DFT results

Experiment gives MgGeO3 (C2/c) at ambient pressure a volume of 10.88 Å³/atom (293 K, diffraction). At the rigid-ion Morse (force field) level, MgGeO3 in R32, rhombohedral (under 4 GPa pressure) shows a volume of 9.6 Å³ per atom.
According to PBEsol, BaSrHf2O6 in Pmm2 (at 3 GPa) has a volume of 13.8 Å³ per atom.
According to PBEsol, ordered CdS0.5Se0.5 in Cm, monoclinic (Cm atomic arrangement with 44% mixed pairs) has a volume of 26.3 Å³ per atom.
When PtBi (P63/mmc) is measured, the volume is 22.13 Å³/atom (diffraction). At the PET-MAD-S 1.6 (machine-learned potential) level, NiAs-type PtBi in P6_3/mmc, hexagonal shows a volume of 23.1 Å³ per atom.